## Ag₂CaSnS₄ (I-42m)
DFT-PBEsol results
Voigt–Reuss–Hill shear modulus: 8.35 GPa
isotropic Young's modulus in the Voigt–Reuss–Hill (VRH) scheme: 23.80 GPa
C11: 70.97 GPa
C12: 65.64 GPa
C13: 49.54 GPa

## Ga₂Al₄PNAs₄ (Cm)
mBJ results
computed band-gap energy: 1.10 eV

## ordered Si₀.₅Ge₀.₅ (Fmmm), biaxial ε_∥ = -1.5%, (001) plane
LMBJ results
computed E_g^dir: 0.762 eV

## Ga2AlN3 (I-4m2), +0.8% uniaxial strain along [110]
DFT-r2SCAN results
computed band-gap energy: 2.87 eV
expt.: Ga2AlN3 (alloy, P63mc): band gap = 4.09 eV (film, photoluminescence peak)

## B3PAsSb (P3m1)
sX-LDA results
computed E_g^dir: 1.869 eV

## KAlSiO₄ (I-4), biaxial ε_∥ = +1.2%, (110) plane
DFT-PBEsol results
volume: 15.6 Å³ per atom
expt.: unstrained KAlSiO4 (P63): volume = 14.35 Å³/atom (diffraction)

## Nb₃CON (Imm2)
DFT-HSE06 results
enthalpy of formation: -1.26 eV per atom

## In2GaP2As (I-4m2), +1.5% biaxial strain in the (001) plane
PET-MAD-S 1.6+D3(BJ) (machine-learned potential) results
mean κ_lat (T = 300 K): 21.78 W/(m K)
κ_ph(300 K) perpendicular to the c axis: 24.79 W/(m K)
Tr(κ_L)/3 at 300 K with zero isotopic mass variance: 21.94 W/(m K)